DFT results

formula  symmetry  lab value  theory  spin moment at the Co site [μ_B]
hcp cobalt metal  No. 194  ordered moment 1.71 μB (powder, for Co)  MS2  0.79
LaCoGe3 (lanthanum cobalt germanide)  No. 107  -  PBE+D3  0.00
rubidium cobalt trifluoride  No. 221  RbCoF3 (phase not stated): ordered moment 3 μB (for Co, 4.2 K)  HSE  2.66